{"formula": "RuGa2", "sg": "Fddd", "xc": "r2SCAN", "cell volume per atom [A^3/atom]": 14.0}
{"formula": "YAg2", "sg": "I4/mmm", "xc": "vdW-DF-cx", "cell volume per atom [A^3/atom]": 20.6}
{"formula": "Cr5Ge3", "sg": "I4/mcm", "xc": "r2SCAN+rVV10", "cell volume per atom [A^3/atom]": 14.4}
{"formula": "chalcostibite copper antimony disulfide", "sg": "Pnma", "xc": "r2SCAN", "cell volume per atom [A^3/atom]": 21.0, "experiment": "volume 20.70 Å³/atom (diffraction)"}
{"formula": "Pb7O4(BO3)Br3", "sg": "C2/c", "xc": "revPBE", "remark": "it relaxed far from the starting structure", "cell volume per atom [A^3/atom]": 25.2, "experiment": "volume 21.17 Å³/atom (293 K, diffraction)"}
{"formula": "MgTe2O5", "sg": "Pbcn", "xc": "r2SCAN+D4", "cell volume per atom [A^3/atom]": 14.4, "experiment": "volume 14.44 Å³/atom (295 K, diffraction)"}
{"formula": "L12 Fe3Pt", "xc": "optB88-vdW", "cell volume per atom [A^3/atom]": 13.0, "experiment": "volume 14.49 Å³/atom (diffraction)"}
{"formula": "monoclinic tungsten dioxide", "sg": "P21/c", "xc": "r2SCANh", "cell volume per atom [A^3/atom]": 11.0, "experiment": "volume 11.09 Å³/atom (diffraction)"}
{"formula": "lacunar spinel GaV4Se8", "sg": "F-43m", "xc": "optB86b-vdW", "cell volume per atom [A^3/atom]": 20.1, "experiment": "volume 20.02 Å³/atom (diffraction)"}
{"formula": "rock-salt ytterbium arsenide", "xc": "PBE0", "cell volume per atom [A^3/atom]": 25.4, "experiment": "volume 23.12 Å³/atom (diffraction)"}
{"formula": "TlAgSe2", "sg": "P-31m", "xc": "rev-vdW-DF2", "cell volume per atom [A^3/atom]": 28.4, "experiment": "volume 28.01 Å³/atom (diffraction)"}
{"formula": "α-thallium", "xc": "optB88-vdW", "cell volume per atom [A^3/atom]": 30.8, "experiment": "volume 28.04 Å³/atom (5 K, diffraction)"}